Simulation summary

When BiBrZn2 (R-3m) is calculated with GGA-PBE, the mean density of states in a window of roughly ±0.2 eV centred on E_F is 0.332 states/eV per atom, the mean magnitude of the group velocity on the Fermi surface is 7.673 10⁵ m/s, the C11 is 51.97 GPa, the C12 is 42.91 GPa, the C13 is 34.67 GPa and the C33 is 72.19 GPa.
We ran SCAN on C2Ge2Si3Ta (P3m1) and found that its mean density of states in a window of roughly ±0.2 eV centred on E_F is 0.332 states/eV per atom.
We ran PBE+D3(BJ) on SbVTe4 (P-6m2) and found that its mean density of states in a window of roughly ±0.2 eV centred on E_F is 0.521 states/eV per atom, its electron spin polarization in an energy window around E_F is -26.82 % and its maximum spin magnetic moment on a single atom is 0.874 Bohr magnetons.
When Li2FeCoP2 (P-4m2) is calculated with SCAN, the mean density of states in a window of roughly ±0.2 eV centred on E_F is 0.217 states/eV per atom.
We ran r2SCAN+rVV10 on MoSSe3Sn (P3m1) and found that its mean density of states in a window of roughly ±0.2 eV centred on E_F is 0.293 states/eV per atom.
We ran GGA-PBE on CoNiPtSi6 (I4mm) and found that its mean density of states in a window of roughly ±0.2 eV centred on E_F is 0.164 states/eV per atom.
We ran GGA-PBEsol on CuInTb (P-62m) (-2.25% biaxial strain in the (0001) plane) and found that its mean density of states in a window of roughly ±0.2 eV centred on E_F is 2.888 states/eV per atom, its electron spin polarization in an energy window around E_F is -78.79 %, its maximum spin magnetic moment on a single atom is 5.911 Bohr magnetons and its mean biaxial stress (tension positive) is -1.465 GPa.
We ran revPBE on rock-salt niobium(IV) carbide and found that its mean density of states in a window of roughly ±0.2 eV centred on E_F is 0.372 states/eV per atom and its mean magnitude of the group velocity on the Fermi surface is 8.023 10⁵ m/s.
When Au3Cu (Pm-3m) is calculated with WC (remark: doubtful), the mean density of states in a window of roughly ±0.2 eV centred on E_F is 0.248 states/eV per atom and the mean magnitude of the group velocity on the Fermi surface is 9.336 10⁵ m/s.
When A15 IrTi3 (Pm-3n) is calculated with PW91, the mean density of states in a window of roughly ±0.2 eV centred on E_F is 1.417 states/eV per atom.
When Fe3Ni5 (Pmm2) is calculated with GGA-PBE, the mean density of states in a window of roughly ±0.2 eV centred on E_F is 0.994 states/eV per atom, the electron spin polarization in an energy window around E_F is -64.86 % and the maximum spin magnetic moment on a single atom is 2.667 Bohr magnetons.
When antiperovskite Cr3GaN (Pm-3m) is calculated with DFT-LDA, the mean density of states in a window of roughly ±0.2 eV centred on E_F is 1.007 states/eV per atom.
When Fe3Ni2Pt (P3m1) (on the lattice of CoNi2Fe3) is calculated with GGA-PBEsol (remark: doubtful: the cells may differ in a second way, such as a distortion that only some of them made, so their differences needn't come from the stated change), the mean density of states in a window of roughly ±0.2 eV centred on E_F is 1.144 states/eV per atom, the electron spin polarization in an energy window around E_F is -13.43 % and the maximum spin magnetic moment on a single atom is 2.602 Bohr magnetons.
When Al5Ti (C2/m) (on the lattice of NiAl5) is calculated with LDA (VWN), the mean density of states in a window of roughly ±0.2 eV centred on E_F is 0.491 states/eV per atom.
When F2MoO4Zr (Pmmm) is calculated with r²SCAN, the mean density of states in a window of roughly ±0.2 eV centred on E_F is 0.191 states/eV per atom.
We ran GGA-PBE on a 2D sheet of HfS2Se2V (+0.5% biaxial strain in its plane) (remark: doubtful) and found that its mean density of states in a window of roughly ±0.2 eV centred on E_F is 0.484 states/eV per atom.
We ran DFT-LDA on NiAs2 (nickel diarsenide) (Pnnm) (on the lattice of CuAs2) and found that its mean density of states in a window of roughly ±0.2 eV centred on E_F is 0.467 states/eV per atom.
When Al4Pt (C2/m) (at 10 GPa) is calculated with GGA-PBEsol, the mean density of states in a window of roughly ±0.2 eV centred on E_F is 0.300 states/eV per atom.
We ran r2SCAN+rVV10 on Cu2Rh (P-3m1) (on the lattice of RhCo2) and found that its mean density of states in a window of roughly ±0.2 eV centred on E_F is 0.721 states/eV per atom and its mean magnitude of the group velocity on the Fermi surface is 4.251 10⁵ m/s.
When Si4Ti2VZr (Pmmm) is calculated with r²SCAN, the mean density of states in a window of roughly ±0.2 eV centred on E_F is 0.504 states/eV per atom.
When MoNbS3Se (P3m1) is calculated with r2SCAN+rVV10, the mean density of states in a window of roughly ±0.2 eV centred on E_F is 0.436 states/eV per atom.
When PbVCSn (P3m1) (on the lattice of PbSiCSn) is calculated with GGA-PBEsol, the mean density of states in a window of roughly ±0.2 eV centred on E_F is 0.728 states/eV per atom, the mean magnitude of the group velocity on the Fermi surface is 2.692 10⁵ m/s, the electron spin polarization in an energy window around E_F is 38.13 % and the maximum spin magnetic moment on a single atom is 1.579 Bohr magnetons.
We ran AM05 on SrZnOsO4 (I4mm) (at 1.5 GPa) and found that its mean density of states in a window of roughly ±0.2 eV centred on E_F is 0.425 states/eV per atom.
When InLa2 (P63/mmc) (on the lattice of Gd2In) is calculated with GGA-PBEsol, the mean density of states in a window of roughly ±0.2 eV centred on E_F is 1.293 states/eV per atom.
We ran GGA-PBE on gamma′-trinickel aluminide (+1.6% uniaxial strain along [001]) and found that its mean density of states in a window of roughly ±0.2 eV centred on E_F is 0.886 states/eV per atom, its mean magnitude of the group velocity on the Fermi surface is 2.394 10⁵ m/s, its electron spin polarization in an energy window around E_F is -38.59 % and its maximum spin magnetic moment on a single atom is 0.245 Bohr magnetons. As measured, unstrained Ni3Al (cubic Cu3Au type (L1_2), Pm-3m) has an ordered moment of 0.075 μB (for Ni, magnetisation).
We ran GGA-PBEsol on hexagonal Ni2In (P63/mmc) (at 6 GPa) (remark: doubtful: the average over energy may be far from the value at the Fermi level itself, and can even change the other way) and found that its mean density of states in a window of roughly ±0.2 eV centred on E_F is 0.649 states/eV per atom.
We ran GGA-PBEsol on D022-TiGa3 (I4/mmm) and found that its mean density of states in a window of roughly ±0.2 eV centred on E_F is 0.361 states/eV per atom.
When BaY2CuO5 (Y211) (Immm) is calculated with GGA-PBE (remark: doubtful), the mean density of states in a window of roughly ±0.2 eV centred on E_F is 0.101 states/eV per atom.
We ran optB88-vdW on CdSnS2 (P4mm) (remark: doubtful) and found that its mean density of states in a window of roughly ±0.2 eV centred on E_F is 0.111 states/eV per atom.
We ran LDA (VWN) on Cu3Au-type Cu3Pd (+2% biaxial strain in the (111) plane) and found that its mean density of states in a window of roughly ±0.2 eV centred on E_F is 0.363 states/eV per atom and its mean magnitude of the group velocity on the Fermi surface is 6.524 10⁵ m/s.
When ScVMnCo (P4mm) is calculated with r²SCAN (remark: doubtful), the mean density of states in a window of roughly ±0.2 eV centred on E_F is 0.348 states/eV per atom.
When Mn3Sn (I4/mmm) (+2.4% biaxial strain in the (001) plane) is calculated with GGA-PBE, the mean density of states in a window of roughly ±0.2 eV centred on E_F is 0.617 states/eV per atom, the mean magnitude of the group velocity on the Fermi surface is 2.674 10⁵ m/s, the electron spin polarization in an energy window around E_F is -65.15 % and the maximum spin magnetic moment on a single atom is 3.193 Bohr magnetons. Experimentally, unstrained Mn3Sn (phase not stated) has an ordered moment of 3 μB (for Mn, approximate, non-collinear 120 degree order).